rock-salt TiC in Fm-3m by DFT (LDA) => volume 9.7 Å³/atom; vs measured: volume = 10.13 Å³/atom (diffraction)